* tetragonal AuGa8 in I4/mmm, wavelength: 633, thickness: 10: PBEsol, from the optical spectrum Drude plasma frequency 9.17 eV
* rock-salt indium(III) antimonide in Fm-3m: r²SCAN+rVV10 average volume per atom 27.7 A^3/atom [experimental value: InSb (F-43m): volume = 33.85 Å³/atom (diffraction)]
* half-Heusler YNiSb: r²SCAN, at 300 K with vibrations V(300 K) from r2SCAN with phonon contributions 21.37 A^3/atom [experimental value: volume = 20.96 Å³/atom (diffraction)]
* rhombohedral Tl2BaSe2 in R-3m: r²SCAN+rVV10 effective mass of electrons 0.47 m0